Calculated properties

formula, symmetry, system, method, remark, result, measured
rhombohedral LaHCl2, "R3m, #160", "neutral lanthanum interstitial, calculated in a cell of 28 atoms", r2SCAN+D3(BJ)-ATM, -, calculated width of the largest electronic gap close to EF 3.780 eV; calculated energy of the lowest unoccupied state relative to the highest occupied state 0.542 eV, -
monoclinic In4Ga2P5As, "Pm, #6", -, r2SCAN meta-GGA, -, calculated width of the largest electronic gap close to EF 0.940 eV; calculated energy of the lowest unoccupied state relative to the highest occupied state 0.940 eV, -
LiLa2FeO6, R-3, "Sr substituting for La, 1 in 8", HSE06 hybrid DFT, not the ground state, calculated width of the largest electronic gap close to EF 2.245 eV; calculated energy of the lowest unoccupied state relative to the highest occupied state 0.000 eV; net spin magnetization integrated over the cell 13 μB; largest atomic spin magnetic moment 2.742 μB, -
SrSnS3, Cmcm, "Te substituting for S (5-fold site), 1 in 18", GW (G0W0 from r2SCAN), -, calculated width of the largest electronic gap close to EF 1.039 eV; calculated energy of the lowest unoccupied state relative to the highest occupied state 1.039 eV, -
monoclinic ordered Mg0.4Zn0.6Se0.6Te0.4, "Cm, #8", "neutral tellurium antisite on the selenium site (site 3 of 3), calculated in a cell of 30 atoms", DD-RSH-CAM, -, calculated width of the largest electronic gap close to EF 2.844 eV; calculated energy of the lowest unoccupied state relative to the highest occupied state 2.844 eV, -
orthorhombic manganese hafnium tungsten oxide (Mn2HfWO8), "Cmmm, #65", "substitutional fluorine impurity at the oxygen site (next to 2 Mn and 1 W), 1 of 16 replaced", r2SCAN meta-GGA, not the ground state, calculated width of the largest electronic gap close to EF 0.229 eV; calculated energy of the lowest unoccupied state relative to the highest occupied state 0.000 eV, -
tetragonal Ta-Ru-Au compound TaRuAu, "I4mm, #107", -, HSE06 hybrid DFT, -, calculated width of the largest electronic gap close to EF 0.453 eV; calculated energy of the lowest unoccupied state relative to the highest occupied state 0.453 eV, -
stannite-type Cu2ZnSnS4, -, "substitutional rhenium impurity at the copper site, 1 of 8 replaced", HISS, "doubtful: the moment doesn't fit the electron count, so bands are partly filled on this k-mesh", calculated width of the largest electronic gap close to EF 0.659 eV; calculated energy of the lowest unoccupied state relative to the highest occupied state 0.000 eV; net spin magnetization integrated over the cell 1.25 μB; largest atomic spin magnetic moment 0.425 μB, -
CsRbTeF6, P3, "neutral F interstitial, 27-atom cell", HSE06 hybrid DFT, -, calculated width of the largest electronic gap close to EF 3.884 eV; calculated energy of the lowest unoccupied state relative to the highest occupied state 1.645 eV; net spin magnetization integrated over the cell 1 μB; largest atomic spin magnetic moment 0.201 μB, -
orthorhombic ordered Ge0.0625Si0.9375, "Pmm2, #25", -, DFT-LDA, -, calculated width of the largest electronic gap close to EF 0.429 eV; calculated energy of the lowest unoccupied state relative to the highest occupied state 0.429 eV, -
tetragonal magnesium titanium nickel antimonide (MgTiNi2Sb2), "I-42d, #122", "substitutional tellurium impurity at the antimony site, 12.5% Te-doped", HSE06 hybrid DFT, -, calculated width of the largest electronic gap close to EF 0.434 eV; calculated energy of the lowest unoccupied state relative to the highest occupied state 0.000 eV, "undoped MgTiNi2Sb2 (alloy, F-43m): band gap = 0.22 eV (thermal activation of electrical conductivity)"
hexagonal cesium iridium sulfide (CsIrS2), "P6_3/mmc, #194", "neutral sulfur vacancy, calculated in a cell of 32 atoms", r2SCAN meta-GGA, -, calculated width of the largest electronic gap close to EF 1.068 eV; calculated energy of the lowest unoccupied state relative to the highest occupied state 1.068 eV, -